Simulation summary

Calculations on orthorhombic PbCl₂ with r2SCAN yield a cell parameter a of 7.671 Å, a b-axis length of 4.552 Å and a c-axis lattice parameter of 9.176 Å. As measured, PbCl2 (Pnma) has a = 7.605 Å (compiled crystal data, on the paper's own axes).